Simulation summary

We ran r2SCAN on Bi substituting for Y (site 2 of 2) in Y2MnSnO6 (R3) (1 in 8) and found that its unit-cell parameter a is 5.607 angstrom, its c lattice constant is 14.47 angstrom, its mean dopant-site bond length (CN = 6) is 2.367 angstrom and its relative change in volume per atom is 0.481 %.
We ran r2SCAN on a Sn atom occupying a Zr lattice site (Sn_Zr) (site 1 of 2) in Zr2NbMo3N6 (P312) (1 of 6 replaced) and found that its unit-cell parameter a is 5.114 angstrom, its c lattice constant is 5.833 angstrom, its mean dopant-site bond length (CN = 6) is 2.504 angstrom and its relative change in volume per atom is 1.232 %.
We ran r2SCAN on RuSbAs (P21/c) and found that its unit-cell parameter a is 6.205 angstrom, its b lattice parameter is 6.465 angstrom, its c lattice constant is 6.503 angstrom, its density is 8.624 g cm⁻³, its mean nearest-neighbour distance is 2.527 angstrom and its conventional unit cell angle β is 118.5 °. When RuSbAs (loellingite, Pnnm) is measured, the density is 8.45 g/cm³ (298 K).
When Zr5NbCN5 (P4/mmm) is calculated with r2SCAN, the unit-cell parameter a is 3.234 angstrom and the c lattice constant is 13.78 angstrom.
When Mn substituting for Rh in Zr3Rh2PdAl3 (P31m) (1 in 6) is calculated with r2SCAN, the unit-cell parameter a is 7.207 angstrom, the c lattice constant is 3.433 angstrom, the mean dopant-site bond length (CN = 9) is 2.699 angstrom and the relative change in volume per atom is -0.853 %.
When Sr3GeN3 (R-3) is calculated with r2SCAN, the unit-cell parameter a is 9.693 angstrom, the c lattice constant is 9.813 angstrom, the density is 4.711 g cm⁻³, the mean nearest-neighbour distance is 2.204 angstrom and the mean bond length at the Ge site for 3-fold coordination is 1.923 angstrom. Experiment gives it a = 9.665 Å (single crystal, single-crystal X-ray diffraction).
When Lu substituting for La in LaCuCoP2 (I-4m2) (1 in 5) is calculated with PBEsol, the unit-cell parameter a is 3.922 angstrom, the c lattice constant is 9.663 angstrom, the mean dopant-site bond length (CN = 16) is 3.044 angstrom and the relative change in volume per atom is -3.190 %.
When a Rb-for-K substitution in potassium hexafluorobromate (R-3m, rhombohedral) (site fraction 1/8) is calculated with HSE06, the unit-cell parameter a is 7.749 angstrom, the c lattice constant is 7.544 angstrom, the mean dopant-site bond length (CN = 12) is 3.073 angstrom and the relative change in volume per atom is 1.272 %.
When Si substituting for Nb in Ca2Nb2O7 (Fd-3m) (1 in 8) is calculated with PBEsol, the unit-cell parameter a is 10.29 angstrom, the mean dopant-site bond length (CN = 6) is 1.803 angstrom and the relative change in volume per atom is -3.224 %.
When LiCu2Si (Fm-3m) is calculated with r2SCAN, the unit-cell parameter a is 5.702 angstrom. Experimentally, LiCu2Si (Fm-3m) has a = 5.776 Å (diffraction).
We ran PBEsol on a Ge atom occupying a Sn lattice site (Ge_Sn) (next to 4 S and 2 Se) in Pb2Sn2S3Se (Pm) (1 of 8 replaced) and found that its unit-cell parameter a is 7.180 angstrom, its b lattice parameter is 4.127 angstrom, its c lattice constant is 7.193 angstrom, its mean dopant-site bond length (CN = 6) is 2.820 angstrom and its relative change in volume per atom is -0.843 %.
When CaMg5P4 (P-3m1) is calculated with HSE06, the unit-cell parameter a is 4.186 angstrom, the c lattice constant is 13.46 angstrom, the density is 2.320 g cm⁻³, the mean nearest-neighbour distance is 2.616 angstrom and the shortest interatomic distance d_min is 2.538 angstrom.